{"compound": "AlIn3S6", "space_group": "R3, no. 146", "method": "DFT-LDA", "E_form [eV/atom]": -0.83}
{"compound": "hexagonal CoMnGe", "space_group": "P63/mmc, no. 194", "system": "uniaxial strain ε = -1.5% along [11-20]", "method": "SevenNet-0 (machine-learned potential)", "remark": "without LO-TO splitting", "highest optical phonon frequency at Γ [cm⁻¹]": 264}
{"compound": "AlSrSi", "space_group": "Cmcm, no. 63", "method": "PET-OMat-S (machine-learned potential)", "E_form [eV/atom]": -0.25}
{"compound": "ZnPrLaCa", "space_group": "I4/mmm, no. 139", "method": "DFT (PBEsol)", "net magnetization [μB per atom]": 0.69}
{"compound": "diamond (carbon)", "system": "(110) plane strained biaxially by +1.5%", "method": "r2SCAN meta-GGA", "calculated E_gap [eV]": 4.18, "expt.": "unstrained C (diamond, Fd-3m): band gap = 5.5 eV"}
{"compound": "AuTeH", "space_group": "P-1", "method": "rev-vdW-DF2", "lowest zone-center optical phonon frequency (negative if imaginary) [cm⁻¹]": 38.19}
{"compound": "Ca3SrO8", "space_group": "P2, no. 3", "method": "r2SCAN meta-GGA", "atomic volume [A^3/atom]": 13.2}
{"compound": "Zn2AuTi", "space_group": "F-43m, no. 216", "system": "using the TiPdZn2 cell parameters", "method": "r2SCAN meta-GGA", "total EPC strength λ": 0.499, "mean free path of electrons at 300 K [nm]": 3.955}
{"compound": "CdZn4Te5", "space_group": "I-4m2", "method": "mBEEF", "calculated min. direct gap [eV]": 1.535}
{"compound": "InS (indium monosulfide)", "space_group": "I4/mmm, no. 139", "method": "HSE06+D3(BJ)", "calculated E_gap [eV]": 0.61, "expt.": "InS (β, orthorhombic, Pnnm): band gap = 2.07 eV (indirect)"}
{"compound": "Ca2SiO4 (dicalcium silicate)", "space_group": "Fddd, no. 70", "method": "rigid-ion Morse (force field)", "bulk modulus K [GPa]": 101, "expt.": "Ca2SiO4 (P21/c): bulk modulus = 103 GPa (powder)"}
{"compound": "SnNi4Zr", "space_group": "F-43m, no. 216", "method": "r2SCAN meta-GGA", "mass density [g/cm^3]": 9.124, "average nearest-neighbor distance [angstrom]": 2.564, "cell length a [angstrom]": 6.866, "mean distance d_avg of the 16 nearest atoms from the Sn site [angstrom]": 2.879}
{"compound": "Pt2HfSi2", "space_group": "I4/mmm, no. 139", "method": "RPA@r2SCAN", "E_form [eV/atom]": -0.65}
{"compound": "LiCa2PSe", "space_group": "P4/mmm", "method": "r2SCAN meta-GGA", "highest Γ-point phonon frequency of the simulation cell [cm⁻¹]": 712.3}
{"compound": "Cd5ZnMgTe7", "space_group": "Cm, no. 8", "system": "2 GPa", "method": "HSE12", "calculated E_gap [eV]": 2.24}
{"compound": "GaAl3Fe2", "space_group": "C2, no. 5", "system": "+1% biaxial strain parallel to (001), zero out-of-plane strain", "method": "DFT (PBEsol)", "energy difference ΔE with respect to the unstrained lattice [meV/atom]": 2.767, "average in-plane normal stress (+ tensile, − compressive) [GPa]": 3.438}